First-principles data

Boltzmann equation in PET-MAD, on a structure that the potential relaxed and DFT didn't run on ThCu2P2 (P-3m1), temperature: 300 finished: share of the lattice thermal conductivity that is tunnelling between modes at 300 K by the Boltzmann equation in a learned potential = 3 %, share of the heat-carrying phonons' scattering that is by four-phonon collisions at 300 K by the Boltzmann equation in a learned potential = 19 %, free path beyond which half of the heat is carried at 300 K by the Boltzmann equation in a learned potential = 20.4 nm
r²SCAN+rVV10 run on ScI3Cl2 (C2/m) finished: static dielectric constant = 5.7
hybrid DFT (HSE06) run on NdCoO3 (R-3c) (remark: 4f levels left out) finished: calculated least direct gap = 2.84 eV
DFT (r2SCAN) run on KNa2VO4 (P21/m) finished: formation energy = -2.34 eV/atom
DFT (r2SCAN) run on AgSb2Se3I (P21/m) finished: volume = 29.4 Å³/atom
optB86b-vdW run on Al2Te5 (C2/m) finished: magnetic moment = 0.00 μB/atom
hybrid DFT (HSE06) run on filled beta-cristobalite-type CsTaN2 finished: calculated band gap = 3.14 eV [measured: band gap = 2.2 eV (powder, diffuse reflectance)]
a relaxation time of 10 fs in r²SCAN with spin-orbit coupling run on titanium triselenide (P21/m), temperature: 600, doping: 21 finished: peak power factor with electrons at 600 K for 10 fs = 82.0 μW/(cm K²), peak power factor with holes at 600 K for 10 fs = 19.8 μW/(cm K²)
r²SCAN+rVV10 run on Hg2Ta3S6 (Amm2) finished: magnetic moment = 0.00 μB/atom
evGW0 run on Al2VO4(PO4) (C2) finished: calculated band gap = 8.05 eV
DFT (r2SCAN) run on ZrNi2Si2 (I4/mmm) finished: density = 6.48 g/cm³, cohesive energy = 5.71 eV/atom, states at Fermi level = 0.511 per eV per atom
DFT-PBEsol run on MgHf2RuRh2 (P4/mmm) finished: formation energy = -0.79 eV/atom
r²SCAN+rVV10 run on Ca3ZrN4 (I4/mmm) finished: magnetic moment = 0.25 μB/atom
DD-r²SCANH with spin-orbit coupling run on Na2SrPb2Te4 (R-3m) finished: excess of the least direct gap over the band gap by DD-r2SCANH = 0.00 eV
DFT (r2SCAN) run on Tm4IrHg2Cd (P4/mmm) (remark: 4f moments left out) finished: magnetic moment = 0.00 μB/atom
DFT (r2SCAN) run on IrBiAs (P21/c) finished: density = 12.44 g/cm³, energy above competing phases = -25 meV/atom, cohesive energy = 4.42 eV/atom